MgPt2O4(OH)F (P63/m) by HSE → calculated least direct gap 3.60 eV
tetragonal Nb2O5 (P41212, tetragonal) by HSE → calculated least direct gap 4.41 eV, calculated band gap with spin-orbit coupling 3.61 eV [measured: Nb2O5 (amorphous): band gap = 3.4 eV; Nb2O5 (orthorhombic T-phase, Pbam): band gap = 3.42 eV (powder, UV-vis spectroscopy)]
tetragonal CsGaSb4Si2Se12 (P-42c, tetragonal) by HSE → calculated least direct gap 2.42 eV, calculated band gap with spin-orbit coupling 2.37 eV
monoclinic NdSbO4 (C2/c, monoclinic) by HSE (remark: 4f levels left out) → calculated least direct gap 4.06 eV
K2MgSn (P21/m) by HSE → calculated least direct gap 0.30 eV, calculated band gap with spin-orbit coupling 0.24 eV
triclinic NaLi3MoO5 (P-1, triclinic) by r2SCAN+U → calculated least direct gap 3.29 eV
monoclinic BeF2 (C2/m, monoclinic) by HSE → calculated least direct gap 10.57 eV
tetragonal ZnIn2Te4 (I-4, tetragonal) by HSE → calculated least direct gap 1.73 eV [measured: smallest direct gap = 1.87 eV (reflectivity)]
monoclinic Rb2BeSiTe2Se2 (C2/c, monoclinic) by HSE → calculated least direct gap 2.63 eV
hexagonal Ba3TiSnS7 (P63, hexagonal) by r²SCAN → calculated least direct gap 0.92 eV
Y2CBr2 (P-3m1) by HSE → calculated least direct gap 1.66 eV, calculated band gap with spin-orbit coupling 1.52 eV
cubic As4S6 (Fd-3m, cubic) by HSE → calculated least direct gap 2.97 eV [measured: As4S6 (phase not stated): smallest direct gap = 2.9 eV (single crystal, 10 K, strong direct-transition edge, optical absorption)]
triclinic K2SnMo2O8 (P1, triclinic) by HSE → calculated least direct gap 4.23 eV, calculated band gap with spin-orbit coupling 4.20 eV, density 3.77 g/cm³
Si2SeS3 (I41/acd) by HSE → calculated least direct gap 3.52 eV, calculated band gap with spin-orbit coupling 3.49 eV
Cd4PtO6 (R-3c) by HSE → calculated least direct gap 1.52 eV, calculated band gap with spin-orbit coupling 1.25 eV
CsLiO (Pnma) by HSE → calculated least direct gap 3.85 eV, calculated band gap with spin-orbit coupling 3.70 eV, density 4.41 g/cm³, energy above competing phases 52 meV/atom
orthorhombic TiRuCl7 (Pnn2, orthorhombic) by r²SCAN → calculated least direct gap 0.44 eV
monoclinic NdTaO4 (P2/c, monoclinic) by r²SCAN (remark: 4f levels left out) → calculated least direct gap 4.84 eV
orthorhombic AgPaO3 (Pnma, orthorhombic) by HSE → calculated least direct gap 3.82 eV, calculated band gap with spin-orbit coupling 3.52 eV
trigonal CaMg2N2 (P-3m1, trigonal) by HSE → calculated least direct gap 3.25 eV [measured: band gap = 3.25 eV (powder, optical reflectance)]
GeSi4H2 (P-3m1) by HSE → calculated least direct gap 1.46 eV, calculated band gap with spin-orbit coupling 1.16 eV
rhombohedral InGaSe3 (R3m, rhombohedral) by HSE → calculated least direct gap 1.24 eV
monoclinic Cd2AlTaO6 (P21/c, monoclinic) by HSE → calculated least direct gap 4.09 eV
cubic pyrochlore Y2Ge2O7 by HSE → calculated least direct gap 5.31 eV, calculated band gap with spin-orbit coupling 5.19 eV
Ca3TeSe2 (P63/mmc) by HSE → calculated least direct gap 3.17 eV, calculated band gap with spin-orbit coupling 2.00 eV
monoclinic CaLaScHfO6 (P21, monoclinic) by HSE → calculated least direct gap 6.10 eV
tetragonal Sr2CrRuO8 (I-4m2, tetragonal) by HSE → calculated least direct gap 2.64 eV
monoclinic Y7ScO12 (C2/c, monoclinic) by HSE → calculated least direct gap 5.57 eV, density 4.94 g/cm³, energy above competing phases 14 meV/atom
BaLa2O4 (Fd-3m) by HSE → calculated least direct gap 4.83 eV, calculated band gap with spin-orbit coupling 4.80 eV
monoclinic In2Hf3O9 (C2, monoclinic) by HSE → calculated least direct gap 4.60 eV
orthorhombic TiSn2O6 (Pbcn, orthorhombic) by HSE → calculated least direct gap 4.41 eV, calculated band gap with spin-orbit coupling 4.41 eV, density 6.28 g/cm³, energy above competing phases 29 meV/atom
Ga9Sb7Se9 (R3) by HSE → calculated least direct gap 1.26 eV, calculated band gap with spin-orbit coupling 1.11 eV